Q: What does PBE+D3(BJ) give for BiSbTe3 (R-3m) (-1.5% uniaxial strain parallel to [1-100])?
A: The volume is 32 Å³/atom.

Q: What does r2SCAN give for ordered W0.5Mo0.5 (Cmmm) (biaxially strained by +2% in the (010) plane)?
A: The volume is 16 Å³/atom.

Task: estimate the PET-MAD-S 1.6 (machine-learned potential) result for Ge3As4 (P63/m).
Answer: volume 27 Å³/atom

Q: What does PBEsol give for NaKClI (R3m) (2 GPa)?
A: The volume is 29 Å³/atom.

Q: What does MACE-MPA-0 (machine-learned potential) give for hafnium tantalum niobium nitride (HfTa3Nb2N6) (P3m1)?
A: The volume is 11 Å³/atom.

Task: estimate the LDA result for Ag5F3I2 (Immm) (4.5 GPa).
Answer: volume 17 Å³/atom

Task: estimate the PBEsol+D3 result for LiO (dilithium peroxide) (P-62m).
Answer: volume 8 Å³/atom
In the lab, LiO (P63/mmc) shows a volume of 8.37 Å³/atom (diffraction).

Q: What does MACE-MPA-0 (machine-learned potential) give for zirconium niobium oxide (ZrNb3O8) (Pmm2)?
A: The volume is 19 Å³/atom.

Q: What does MACE-MPA-0 (machine-learned potential) give for intermetallic CuPtNiGa (F-43m)?
A: The volume is 13 Å³/atom.

Q: What does PET-OMAD-S (machine-learned potential) give for Zn3Al2Ge3N8 (Cmm2) (biaxially strained by +2.25% in the (001) plane)?
A: The volume is 11 Å³/atom.

Task: estimate the MACE-MPA-0 (machine-learned potential) result for ordered Sn0.25Si0.25Ge0.5 (Cm) (Cm chemical order, 61% hetero-pairs).
Answer: volume 25 Å³/atom

Q: What does PBE give for intermetallic IrRhNiAl3 (P4mm)?
A: The volume is 13 Å³/atom.

Q: What does rigid-ion Morse (force field) give for Ca4ZnO5 (I4/mmm) (+1.5% uniaxial strain along [001])?
A: The volume is 13 Å³/atom.

Task: estimate the LDA result for Mg (Fm-3m).
Answer: volume 22 Å³/atom
As measured, Mg (P63/mmc) has a volume of 23.79 Å³/atom (diffraction).

Q: What does optB88-vdW give for BP (boron monophosphide) (P6_3/mmc)?
A: The volume is 16 Å³/atom.
As measured, BP (F-43m) has a volume of 11.77 Å³/atom (diffraction).

Q: What does PET-MAD-S 1.6 (machine-learned potential) give for ordered Mg1.5Cd1.5Sb2 (P-42m) (3 GPa)?
A: The volume is 28 Å³/atom.

Task: estimate the PBEsol result for In5AlP4As2 (P3m1) (-3% biaxial strain in the (0001) plane).
Answer: volume 24 Å³/atom

Task: estimate the PBEsol result for Cu2TiWO6 (R3) (at 6 GPa).
Answer: volume 10 Å³/atom

Q: What does PBEsol give for scandium gallium aluminum nitride (Sc3GaAlN5) (I4mm)?
A: The volume is 10 Å³/atom.

Q: What does PBE give for lithium lanthanum lead phosphide (LiLaPbP2) (Pmmm)?
A: The volume is 22 Å³/atom.

Q: What does r2SCAN give for TiNbCu4 (Amm2) (+1% biaxial strain in the (001) plane)?
A: The volume is 14 Å³/atom.

Q: What does PBE give for Heusler MgNi2In (biaxially strained by +0.75% in the (001) plane)?
A: The volume is 15 Å³/atom.

Q: What does LAK give for cubic tungstia?
A: The volume is 14 Å³/atom.
Experiment gives WO3 (P21/c) a volume of 13.22 Å³/atom (diffraction).

Q: What does PBEsol give for intermetallic Fe2Co3Ga (P4/mmm)?
A: The volume is 11 Å³/atom.